DFT results

At the SevenNet-l3i5 (machine-learned potential) level, LiIn3O2 (space group R-3m, #166) (remark: doubtful: it relaxed to a cell whose proportions differ from the given one's by over 8%) shows a formation energy of -0.66 eV atom⁻¹.

According to PBE, SnTiMoTe6 (space group Cm, #8) has an electronic density of states near the Fermi level (within about 0.2 eV) of 0.542 states/eV per atom.

According to LAK, fcc Fe (remark: not the ground state; doubtful) has an atomic volume of 12.9 Å³ per atom. When Fe (Fm-3m) is measured, the volume is 11.89 Å³/atom (diffraction).

At the LDA level, CdZn5S3Se3 (space group Cm, #8) (+3% biaxial strain in the (100) plane) shows a hole conductivity effective mass (directional harmonic mean) of 0.304 mₑ, an E(ε) − E(0) of 14.71 meV per atom and a mean in-plane stress (negative in compression) of 3.760 GPa.

According to LDA, LaCrGe3 (space group P63/mmc) (+3% biaxial strain in the (10-10) plane, other dimensions held) has a net magnetization of 0.25 μB per atom. Experimentally, unstrained LaCrGe3 (hexagonal, P63/mmc) has a saturation moment per atom of 0.25 μB.

At the mBJ level, TiO2 (space group P6222, #180) (-4.5% biaxial strain in the (11-20) plane) shows a computed direct gap Eg,dir of 4.563 eV. Experimentally, unstrained TiO2 (anatase, I41/amd) has a smallest direct gap of 3.98 eV (experiment quoted from earlier work).

At the PBEsol level, CuNiSn2 (space group P-3m1, #164) shows a formation energy of -0.10 eV atom⁻¹.

According to PBE, LuCoSn4 (space group Cmmm, #65) has a net magnetization of 0.00 μB per atom.

At the MACE-MPA-0 (machine-learned potential) level, ZrMoO5 (space group Pm, #6) (+2% biaxial strain in the (010) plane) shows an E(ε) − E(0) of 8.858 meV per atom and a mean in-plane stress (negative in compression) of 4.339 GPa.

At the PET-OMAD-S (machine-learned potential) level, VTi3Si3Ge (space group Pm, #6) (remark: without LO-TO splitting) shows a highest phonon wavenumber at q = 0 (without LO–TO splitting) of 405 1/cm.

According to PBEsol, a sheet of WMoS4 has a valence band maximum below the vacuum level of 5.70 eV.

At the PBE level, ZrSiO4 (space group Cmc21, #36) shows a formation energy of -2.96 eV atom⁻¹. In experiments on ZrSiO4 (zircon, I41/amd), the formation enthalpy is -2034.2 kJ/mol (298 K).